compound	method	volume at 300 K from a machine-learned potential including vibrational effects [Å^3/atom]	measured
CaFe2O4-type strontium yttrate	a learned potential, at 300 K with vibrations, on a structure that the potential relaxed and DFT didn't	14.62	volume 14.58 Å³/atom (diffraction)
calcite-type aluminium orthoborate	a learned potential, at 300 K with vibrations, on a structure that the potential relaxed and DFT didn't	7.91	volume 7.91 Å³/atom (diffraction)